DFT results

monoclinic GeSiO₄ (No. 7), (010) surface, 21.4 Å thick by WC -> ionization energy 7.88 eV
orthorhombic Sc₂AlN₃ (No. 63), (001) surface, 8.7 Å thick by HSE06 -> ionization energy 4.13 eV
orthorhombic Sn₅ZnO₆ (No. 25), freestanding sheet, number of layers: 1 by PBE0@PBE (remark: doubtful) -> ionization energy 6.15 eV
trigonal InGaNSb (No. 156), (112̄0) surface, 5.8 Å thick by RPBE+D3 -> ionization energy 4.39 eV
tetragonal MgZn₄S₅ (No. 82), (100) surface, 8.6 Å thick by r²SCAN+rVV10 -> ionization energy 6.26 eV
orthorhombic Ge₂NCl (No. 31), freestanding sheet, number of layers: 1 by rev-vdW-DF2 -> ionization energy 5.78 eV
LaI3 (R-3), sheet, 2 layers by PBE+D3(BJ) -> ionization energy 6.72 eV
SnZnTe2 (R3m), sheet, 2 layers by PBE0@PBE (remark: doubtful) -> ionization energy 4.89 eV
rock-salt CsCl (No. 225), (110) surface, 9.8 Å thick by PBEsol -> ionization energy 5.54 eV [measured: CsCl (Pm-3m): ionisation energy 7.71 eV (photoelectric threshold)]
α-quartz GeO₂ (No. 152), (0001) surface, 9.6 Å thick by LDA -> ionization energy 8.40 eV
anatase-type ZrO2 (I41/amd), (110) surface, 7.1 Å film by PBEsol -> ionization energy 5.90 eV
trigonal PtS₂ (No. 164), freestanding sheet, 3-layer-thick film by LDA -> ionization energy 5.61 eV
InSb3Te6 (Cm), sheet, 1 layer by LDA (remark: doubtful) -> ionization energy 5.04 eV
InSb, (110) film, about 9 Å thick, with As for the outermost Sb by LDA -> ionization energy 4.93 eV
monoclinic InGaAlN₃ (No. 8), (010) surface, 9.8 Å thick by HSE06@PBE -> ionization energy 6.09 eV
3R-MoSe₂ (No. 160), freestanding sheet, number of layers: 1 by rVV10 -> ionization energy 5.45 eV
trigonal HgZnTe₂ (No. 156), (112̄0) surface, 9.0 Å thick by PBE -> ionization energy 5.25 eV
trigonal B₂NP (No. 156), (112̄0) surface, 8.7 Å thick by WC -> ionization energy 4.74 eV
orthorhombic YSc₂N₃ (No. 71), (010) surface, 9.3 Å thick by PBEsol -> ionization energy 3.36 eV
Hf2S2SeTe (Pm), sheet, 1 layer by r²SCAN+D3(BJ) -> ionization energy 5.15 eV
zhangpeishanite (BaFCl), (100) surface, 8.9 Å thick by PBE -> ionization energy 6.38 eV
3R-MoS₂ (No. 160), freestanding sheet, number of layers: 1 by HSE06 -> ionization energy 6.42 eV [measured: MoS2 (2H monolayer, P63/mmc): ionisation energy 6.02 eV (monolayer, UPS)]
rhombohedral Sn₃S₂Se₄ (No. 146), freestanding sheet, number of layers: 1 by PBE+D3(BJ) (remark: doubtful) -> ionization energy 6.20 eV
monoclinic Ga₃AlP₃As (No. 8), (010) surface, 5.9 Å thick by PBE -> ionization energy 5.39 eV